Calculated properties

CuSiAsS [No. 160]
functional: r²SCAN
volume: 19 Å³ per atom

Ga6AsP3Sb2 [No. 1]
functional: r²SCAN
volume: 23 Å³ per atom

BaSrSb [No. 129]
functional: HSE12s+SOC
density of states within about 0.2 eV of the Fermi level: 1.437 states/eV per atom

Cu5InSb [P4/mmm]
functional: GGA-PBEsol
lowest optical phonon at the zone centre (negative if imaginary): 79.32 cm⁻¹

FeSi2 [P4/mmm], -1% uniaxial strain along [001]
functional: HSEsol
volume: 12 Å³ per atom
measured: unstrained FeSi2 (P4/mmm): volume 12.47 Å³/atom (diffraction)

IrAlF6 [No. 148]
functional: r²SCAN
formation energy: -2.7 eV per atom

Zn5S4Te [P3m1], -3% uniaxial strain along [1-100], other dimensions held
functional: Stillinger-Weber (force field)
lowest optical phonon at the zone centre (negative if imaginary): 27.09 cm⁻¹

Pd5Hg [No. 65]
functional: GGA-PBEsol
density of states within about 0.2 eV of the Fermi level: 1.220 states/eV per atom
shear modulus (Hill average): 50.94 GPa
Young's modulus (Hill average): 139.9 GPa
Poisson's ratio (Hill average): 0.373
longitudinal speed of sound in a polycrystal: 4.362 km/s
transverse speed of sound in a polycrystal: 1.960 km/s

ScCuPb [F-43m]
functional: HSE
calculated band gap: 0.0 eV

Ta3CuAl2 [P2/m]
functional: GGA-PBEsol
bulk modulus: 174 GPa

ordered Hf0.5Zr2.5Rh2Cu [No. 107], biaxial ε∥ = +4.5%, (110) plane
functional: r²SCAN
density of states within about 0.4 eV of the Fermi level: 0.838 states/eV per atom
energy relative to the unstrained cell: 22.15 meV/atom
mean in-plane stress, positive in tension: 4.694 GPa

iron chromium sulfide [No. 12], biaxial ε∥ = -1.6%, (001) plane
functional: HSE
volume: 13 Å³ per atom
measured: unstrained FeCr2S4 (Fd-3m): volume 17.85 Å³/atom (diffraction)

IrTeI [P3m1]
functional: HSE06+D3(BJ)
remark: doubtful: it relaxed to a cell whose proportions differ from the given one's by over 8%
formation energy: -0.5 eV per atom

CaMnC2O6 [No. 148]
functional: DD-RSH-CAM
largest spin moment on one atom: 4.588 μB

Mg3S2Se [No. 71]
functional: r²SCAN
calculated band gap: 2.9 eV

ordered Sc3Cu2Al0.5In0.5 [No. 139]
functional: r²SCAN
lattice constant a: 4.624 Å
lattice constant c: 20.52 Å
density: 5.039 g/cm³
mean distance to the nearest neighbour: 2.832 Å

PtCuAgZn [No. 99]
functional: GGA-PBEsol
resistivity at 300 K: 5 μΩ cm

Ti2Ru3AgAl2 [No. 119]
functional: GGA-PBEsol
resistivity at 300 K: 29 μΩ cm

CsNaTe [No. 187]
functional: GGA-PBEsol
volume: 41 Å³ per atom

MgAl2Se4 [No. 121]
functional: PET-MAD-S 1.6 (machine-learned potential)
lowest optical phonon at the zone centre (negative if imaginary): 94.72 cm⁻¹

Zn2Cd3SSe4 [Imm2], +1.5% biaxial strain in the (001) plane
functional: vdW-DF2
energy relative to the unstrained cell: 1.855 meV/atom
mean in-plane stress, positive in tension: 0.616 GPa

ZrAl7 [No. 225]
functional: PET-MAD-S 1.6 (machine-learned potential)
lowest optical phonon at the zone centre (negative if imaginary): 112.8 cm⁻¹

L12 NbRh3
functional: r²SCAN
formation energy: -0.6 eV per atom

zinc-blende ZnS [F-43m]
functional: PBEsol+U+D3(BJ)-ATM
volume: 19 Å³ per atom
measured: volume 20.51 Å³/atom (diffraction)

NbCoNiAl [No. 216], [111] axis strained by +2%, remaining dimensions unchanged
functional: WC
net magnetic moment: 0.2 μB per atom

LiTiPtAl [No. 216]
functional: MACE-MPA-0 (machine-learned potential)
formation energy: -0.8 eV per atom

MgNiCuSn [No. 216]
functional: rev-vdW-DF2
lowest optical phonon at the zone centre (negative if imaginary): 102.2 cm⁻¹

ordered In0.8Al0.2P [No. 160]
functional: GFN1-xTB (tight binding)
lowest optical phonon at the zone centre (negative if imaginary): 34.80 cm⁻¹

zinc telluride [No. 216], biaxial ε∥ = -1%, (001) plane
functional: DFT-LDA
calculated smallest direct gap: 1.346 eV
measured: unstrained ZnTe (F-43m): band gap 2.39 eV (2 K)

GeBiTe3 [R-3]
functional: PBEsol+D3(BJ)
formation energy: -0.1 eV per atom

W2Al2S3O5 [No. 1]
functional: GGA-PBEsol
bulk modulus: 136 GPa

HgAlSeBr [Cm]
functional: mTASK
remark: doubtful
mean electron effective mass: 0.38 electron masses